Mg3Co2Ga [P4/mmm] by DFT (PBEsol) -> c<sub>13</sub> 65.23 GPa, c<sub>33</sub> 74.71 GPa, c<sub>44</sub> 72.44 GPa, largest local magnetic moment (spin contribution) 0.529 Bohr magnetons, Poisson's ratio ν<sub>H</sub> in the Hill approximation 0.290, polycrystalline longitudinal elastic wave velocity v<sub>l</sub> 4.995 km/s
Ba2PtCu [R3m] by DFT (PBEsol) -> incompressibility 20 GPa
monoclinic Pb<sub>3</sub>Sn<sub>2</sub>HgTe<sub>6</sub> [C2/m] by DFT (PBEsol) -> average DOS within approximately ±0.4 eV of the Fermi level 0.276 states/eV per atom, polycrystalline shear modulus in the Voigt-Reuss-Hill approximation 18.75 GPa, E<sub>VRH</sub> 49.59 GPa, Poisson's ratio ν<sub>H</sub> in the Hill approximation 0.322, polycrystalline longitudinal elastic wave velocity v<sub>l</sub> 2.985 km/s, aggregate shear-wave velocity V<sub>S</sub> 1.529 km/s
tetragonal CdCu [P4/mmm] by DFT (PBEsol) -> average DOS within approximately ±0.2 eV of the Fermi level 0.253 states/eV per atom, mean carrier speed at the Fermi energy 13.75 10⁵ m/s
monoclinic KCuH<sub>2</sub> [C2/m] by HSE06 hybrid DFT -> calculated energy band gap 2.23 eV
orthorhombic ZrVAs [Fmmm] by r2SCAN meta-GGA -> volume 16.6 Å³ per atom
LaMn2Ga2 [I4/mmm] by PET-OMat-S (machine-learned potential) (remark: not the ground state) -> lowest optical-branch frequency at the BZ center (negative for an imaginary mode) 103.8 cm⁻¹
tetragonal Al<sub>4</sub>N<sub>2</sub>PAs [I-42m] by HLE17 -> calculated energy band gap 0.00 eV
BaSrCaF6 [Imm2] by r2SCAN meta-GGA -> low-frequency dielectric constant 7.9
cubic Pt<sub>3</sub>Co [Pm-3m] by vdW-DF2 -> average DOS within approximately ±0.4 eV of the Fermi level 1.333 states/eV per atom, DOS spin polarization near E<sub>F</sub> -43.14 %, largest local magnetic moment (spin contribution) 1.917 Bohr magnetons; vs experiment: ordered moment = 1.64 μB (for Co, polarized neutron diffraction)
cubic InNbCu<sub>4</sub> [F-43m] by WC -> calculated energy band gap 0.00 eV
orthorhombic PdSnSb<sub>2</sub> [Cmmm] by DFT-LDA -> formation energy -0.14 eV atom⁻¹
P2SSe2 [R-3m] by M06-SX -> calculated energy band gap 0.73 eV
cubic antiperovskite Li<sub>3</sub>OI by WC -> volume 14.2 Å³ per atom
hexagonal ScCuSi [P6<sub>3</sub>/mmc], (0001) in-plane biaxial strain of +1.6% by PET-MAD-S 1.6 (machine-learned potential) -> volume 16.0 Å³ per atom
CoNiAgIr [Pmm2] by r2SCAN meta-GGA (remark: without LO-TO splitting) -> highest Γ-point phonon frequency 244 cm⁻¹
tetragonal Mg<sub>2</sub>CdZn<sub>2</sub>Te<sub>5</sub> [I-4m2] by HSE06 hybrid DFT -> volume 32.1 Å³ per atom
orthorhombic RbGe<sub>2</sub>N<sub>2</sub>I<sub>3</sub> [Pmmn] by DFT (PBEsol) -> formation energy -0.06 eV atom⁻¹
rhombohedral SrNiCu<sub>2</sub> [R3m] by N12 (remark: without LO-TO splitting) -> highest Γ-point phonon frequency 242 cm⁻¹
RbLiH2I4 [I222] by HSE06 hybrid DFT -> calculated energy band gap 4.70 eV
CeIr [P63/mmc] by DFT (PBEsol) -> lowest optical-branch frequency at the BZ center (negative for an imaginary mode) 95.26 cm⁻¹
tetragonal TaPd<sub>2</sub>Ni [P4/mmm] by HSE06 hybrid DFT -> net magnetization 0.27 μB/atom
Sn2GeSi [P3m1] by DFT-LDA -> volume 26.5 Å³ per atom
MgZn5S2Se4 [Cm], -1% uniaxial strain along [001] by TASK -> calculated minimum direct band gap 3.259 eV